Computed values

MgZn3S4 (P-43m), Bi substituting for S, 1 in 16 by PBE0-1/3 (remark: doubtful) -> calculated widest band gap in the vicinity of the Fermi level 2.340 eV; vs experiment: Zn0.75Mg0.25S (alloy, P63mc): band gap = 3.95 eV (film, 300 K, optical transmission)
HfPt2S2Se4 (No. 156), neutral vacancy on the sulfur sublattice (V_S) (next to 3 Hf), periodic cell with 36 atoms by revM06 (remark: doubtful) -> calculated widest band gap in the vicinity of the Fermi level 1.314 eV, calculated gap between the highest occupied and lowest unoccupied levels 1.314 eV
ordered Sn0.5Si2.5N4 (No. 6) by mBJ -> calculated widest band gap in the vicinity of the Fermi level 4.276 eV, calculated gap between the highest occupied and lowest unoccupied levels 4.276 eV
InSeS (No. 14), neutral vacancy on the selenium sublattice (V_Se), periodic cell with 24 atoms by HSE06 -> calculated widest band gap in the vicinity of the Fermi level 1.768 eV, calculated gap between the highest occupied and lowest unoccupied levels 1.768 eV
Zn6S3Se2Te (No. 156), neutral tellurium antisite on the zinc site (Te_Zn) (site 4 of 6), periodic cell with 36 atoms by r²SCAN+D3(BJ) -> calculated widest band gap in the vicinity of the Fermi level 0.957 eV, calculated gap between the highest occupied and lowest unoccupied levels 0.957 eV
TlHCl2 (P21/m), Pb substituting for Tl, 1 in 8 by LDA -> calculated widest band gap in the vicinity of the Fermi level 2.114 eV, calculated gap between the highest occupied and lowest unoccupied levels 0.000 eV
Sc2Bi2Sb2Te9, neutral vacancy on the tellurium sublattice (V_Te) (site 3 of 9) in a sheet, periodic cell with 30 atoms by HSEsol (remark: doubtful) -> calculated widest band gap in the vicinity of the Fermi level 0.386 eV, calculated gap between the highest occupied and lowest unoccupied levels 0.386 eV
ordered PbS0.2Te0.8 (No. 12), neutral interstitial copper atom (Cu_i), periodic cell with 30 atoms by HSE06 -> calculated widest band gap in the vicinity of the Fermi level 0.928 eV, calculated gap between the highest occupied and lowest unoccupied levels 0.000 eV
Mg3Cd5S6Se2 (No. 8), neutral vacancy on the magnesium sublattice (V_Mg) (next to 3 S and 1 Se), periodic cell with 32 atoms by r2SCAN -> calculated widest band gap in the vicinity of the Fermi level 2.086 eV, calculated gap between the highest occupied and lowest unoccupied levels 0.000 eV
Cu2HgSiS4 (No. 31), ruthenium-for-silicon substitution (Ru_Si), substitution level 1/4 by HSE06 -> calculated widest band gap in the vicinity of the Fermi level 1.354 eV, calculated gap between the highest occupied and lowest unoccupied levels 1.354 eV
Bi2Si3O9 (No. 176) by HSE06+SOC -> calculated widest band gap in the vicinity of the Fermi level 4.899 eV, calculated gap between the highest occupied and lowest unoccupied levels 4.899 eV
AgH3NBr (No. 11), phosphorus-for-nitrogen substitution (P_N), substitution level 1/12 by HSEsol -> calculated widest band gap in the vicinity of the Fermi level 3.403 eV, calculated gap between the highest occupied and lowest unoccupied levels 3.403 eV
GdVO4 (I41/amd), Hf substituting for Gd, 1 in 6 by r2SCAN -> calculated widest band gap in the vicinity of the Fermi level 2.980 eV, calculated gap between the highest occupied and lowest unoccupied levels 0.000 eV
wadsleyite-type Zn2SiO4, copper-for-zinc substitution (Cu_Zn) (site 2 of 3), substitution level 1/8 by r²SCAN0 -> calculated widest band gap in the vicinity of the Fermi level 5.084 eV, calculated gap between the highest occupied and lowest unoccupied levels 5.084 eV, total spin moment per cell 1 μB, largest local spin magnetic moment μ_spin 0.817 μB; vs experiment: undoped Zn2SiO4 (willemite, R-3): band gap = 5.4 eV
HfS3 (P21/m), Zr substituting for Hf, 1 in 12 by DD-RSH-CAM -> calculated widest band gap in the vicinity of the Fermi level 2.282 eV, calculated gap between the highest occupied and lowest unoccupied levels 2.282 eV; vs experiment: undoped HfS3 (ZrSe3 type, P21/m): optical gap = 2.8 eV (optical absorption)
1T-SnSe2 (No. 164), hafnium-for-tin substitution (Hf_Sn), Hf doping level: 11.1% by HISS -> calculated widest band gap in the vicinity of the Fermi level 1.481 eV, calculated gap between the highest occupied and lowest unoccupied levels 1.481 eV; vs experiment: SnSe2 (P-3m1): band gap = 1.0 eV (n-type)
CdZn5S2Se4 (No. 156) by r²SCANh -> calculated widest band gap in the vicinity of the Fermi level 2.378 eV, calculated gap between the highest occupied and lowest unoccupied levels 2.378 eV
CoI2O6 (P21), S substituting for O (site 1 of 6), 1 in 24 by r2SCAN -> calculated widest band gap in the vicinity of the Fermi level 1.485 eV, calculated gap between the highest occupied and lowest unoccupied levels 1.485 eV; vs experiment: undoped CoI2O6 (P21): band gap = 3.7 eV (powder, optical absorption edge)
PbPdF4 (No. 140), copper-for-palladium substitution (Cu_Pd), substitution level 1/4 by HSE06 -> calculated widest band gap in the vicinity of the Fermi level 3.175 eV, calculated gap between the highest occupied and lowest unoccupied levels 3.175 eV, total spin moment per cell 1 μB, largest local spin magnetic moment μ_spin 0.818 μB
melilite-type Sr2MnGe2OS6 by r²SCAN+rVV10 (remark: not the ground state) -> calculated widest band gap in the vicinity of the Fermi level 1.925 eV, calculated gap between the highest occupied and lowest unoccupied levels 1.925 eV; vs experiment: band gap = 3.2 eV (powder, diffuse reflectance)
InGa7P2As6 (No. 8) by optB86b-vdW -> calculated widest band gap in the vicinity of the Fermi level 0.275 eV, calculated gap between the highest occupied and lowest unoccupied levels 0.275 eV
InAl3B2P6 (No. 1), neutral boron antisite on the phosphorus site (B_P) (site 6 of 6), periodic cell with 24 atoms by HSE06 -> calculated widest band gap in the vicinity of the Fermi level 0.276 eV, calculated gap between the highest occupied and lowest unoccupied levels 0.000 eV
RbCrS2O8 (No. 147), vanadium-for-sulfur substitution, substitution level 1/6 by mBEEF -> calculated widest band gap in the vicinity of the Fermi level 2.616 eV, calculated gap between the highest occupied and lowest unoccupied levels 0.143 eV
In5Ga2P7 (No. 160) by HSE12 -> calculated widest band gap in the vicinity of the Fermi level 1.683 eV, calculated gap between the highest occupied and lowest unoccupied levels 1.683 eV